According to HSE12s, orthorhombic Be$_{2}$Cd$_{3}$STe$_{4}$ [Imm2] has an electron effective mass m* of 0.17 mₑ.
At the TM level, orthorhombic HfZr$_{2}$CN$_{2}$ [Imm2] shows a cell volume per atom of 12.1 Å³ per atom.
According to DFT (r2SCAN), Zn2CdAl2 [I4/mmm] (on the lattice of Zn2InAl2) has a mean nearest-neighbour distance of 2.615 Å and a Cd-site bond length averaged over the 8 nearest neighbours of 3.060 Å.
At the SCAN level, monoclinic Ta$_{2}$Mo$_{2}$CN [Pm] (remark: doubtful: it includes the strain energy of another functional's geometry) shows an E$_{form}$ of -0.44 eV per atom.
At the PBE0 level, orthorhombic PbHg$_{2}$ZnS$_{4}$ [Pmm2] shows a calculated bandgap of 2.05 eV.
At the WC level, hexagonal Hf$_{2}$SiO [P6$_{3}$/mmc] (+1.5% equibiaxial strain in (0001), other strain components zero) shows a density of electronic states g(E) within roughly 0.2 eV on either side of the Fermi level of 0.316 states/eV per atom.
At the OFR2 level, monoclinic MgZnPb$_{2}$Br$_{8}$ [C2/m] shows a directionally averaged hole effective mass (harmonic mean) of 0.924 mₑ.
According to MN15-L, trigonal HgZn$_{3}$Se$_{3}$Te [P3m1] has a directionally averaged hole effective mass (harmonic mean) of 0.260 mₑ.
At the HSEsol level, tetragonal CdAl$_{2}$O$_{4}$ [P-42m] (same cell size and shape as CdGa$_{2}$O$_{4}$) shows a calculated bandgap of 3.62 eV.
According to HISS, monoclinic Au$_{2}$Br$_{3}$Cl [Pm] (pressurized to 8 GPa) (remark: doubtful: the run may have ended in a false, metastable or unconverged electronic or spin state) has a density of electronic states g(E) within roughly 0.2 eV on either side of the Fermi level of 0.411 states/eV per atom.
At the SevenNet-l3i5 (machine-learned potential) level, tetragonal CaGa$_{2}$SiN$_{4}$ [I-42m] shows a second-order elastic constant C$_{44}$ of 116.4 GPa, an isotropic Poisson ratio (VRH) of 0.297, a longitudinal wave velocity of the polycrystalline aggregate of 7.164 km/s, a polycrystalline transverse sound velocity of 3.848 km/s and an elastic Debye temperature θ$_{D}$ of 557.0 K.
At the DFT (r2SCAN) level, orthorhombic InGaS$_{2}$ [Pmn2$_{1}$] shows a directionally averaged hole effective mass (harmonic mean) of 0.810 mₑ.
According to DFT (PBEsol), tetragonal Cs$_{2}$Ba$_{2}$BiSb [P-4m2] has a second-order elastic constant C$_{33}$ of 28.96 GPa, a second-order elastic constant C$_{44}$ of 3.75 GPa, an isotropic Poisson ratio (VRH) of 0.359, a longitudinal wave velocity of the polycrystalline aggregate of 2.270 km/s, a polycrystalline transverse sound velocity of 1.065 km/s and an elastic Debye temperature θ$_{D}$ of 96.13 K.
At the DFT (PBEsol) level, tetragonal Al$_{3}$NAs$_{2}$ [I-4m2] shows a cell volume per atom of 17.6 Å³ per atom.
At the MACE-MPA-0 (machine-learned potential) level, trigonal PbGe$_{8}$Si$_{3}$ [P3m1] (shear strain of +1.5% between the [1-100] and [11-20] directions) (remark: without LO-TO splitting) shows a highest-frequency Γ mode without LO–TO splitting of 348 1/cm.
At the DFT (r2SCAN) level, LiRhS2 [P-3m1] shows a cell volume per atom of 15.7 Å³ per atom.
According to DFT (r2SCAN), tetragonal Ti$_{2}$Ir$_{2}$NiCuAl$_{2}$ [P-4m2] has a density of electronic states g(E) within roughly 0.2 eV on either side of the Fermi level of 0.716 states/eV per atom.
At the LAK level, hexagonal Sc$_{3}$RuGa$_{3}$Ge$_{2}$ [P-62m] shows an E$_{form}$ of -0.71 eV per atom.
According to r2SCAN+rVV10, rhombohedral GeSb$_{2}$S$_{4}$ [R-3m] has an electron effective mass m* of 0.23 mₑ.
Measurements on unstrained RuGe (B20 cubic, P213) find a band gap of 0.15 eV (ceramic, electrical resistivity). According to B3PW91, FeSi-type RuGe (+2.25% equibiaxial strain in (111), other strain components zero) (remark: doubtful) has a calculated bandgap of 0.98 eV.
At the hybrid DFT (HSE06) level, tetragonal ReAlGe [P4/nmm] (same cell size and shape as ReAlSi) shows a calculated bandgap of 0.79 eV.
According to DFT (PBEsol), cubic MnRu$_{2}$Sn [Fm-3m] (remark: not the ground state) has a cell volume per atom of 14.5 Å³ per atom.
At the DFT (PBEsol) level, orthorhombic NbMo [Imma] shows an E$_{form}$ of -0.12 eV per atom.
According to HSEsol+SOC, trigonal InGa$_{3}$P$_{3}$Sb [P3m1] (remark: doubtful: the gap is so narrow that the bands may be crossed or inverted) has a calculated minimum direct band gap of 0.100 eV.
At the r2SCAN+D3(BJ) level, monoclinic Sn$_{2}$PtS$_{4}$Se$_{2}$ [C2/m] ((100) biaxial strain, ε = -1%) shows a cell volume per atom of 22.7 Å³ per atom.
According to r2SCAN+rVV10, monoclinic CoPtSe$_{4}$ [P2/m] (uniaxial strain ∥ [010]: -1.5%) (remark: without LO-TO splitting) has a highest-frequency Γ mode without LO–TO splitting of 285 1/cm.
According to DFT (r2SCAN), Li2NaAsBr6 [R-3] has a minimum optical phonon frequency ω$_{min}$ at the Γ point (imaginary modes negative) of 62.63 1/cm, an average high-frequency dielectric constant of 3.817, a long-wavelength index of refraction (isotropic average) of 1.954 and a refractive index difference n$_{e}$ − n$_{o}$ of -0.198.
According to hybrid DFT (HSE06), cubic ScZrRuRh [F-43m] (remark: doubtful) has an avg. Fermi velocity v$_{F}$ of 5.278 10⁵ m/s.
At the hybrid DFT (HSE06) level, orthorhombic Mg$_{2}$Zn$_{2}$STe$_{3}$ [Pmm2] (uniaxial strain ∥ [100]: +2%) shows a calculated bandgap of 2.11 eV.
According to vdW-DF-cx, cubic AlPd$_{3}$ [Pm-3m] (remark: without LO-TO splitting) has a highest-frequency Γ mode without LO–TO splitting of 241 1/cm.
At the PET-MAD-S 1.6 (machine-learned potential) level, orthorhombic Ba$_{2}$BeAs$_{2}$ [Cmc2$_{1}$] shows a cell volume per atom of 30.8 Å³ per atom.
According to MS-B86bl, KAsF6 [R-3] has a calculated minimum direct band gap of 5.532 eV.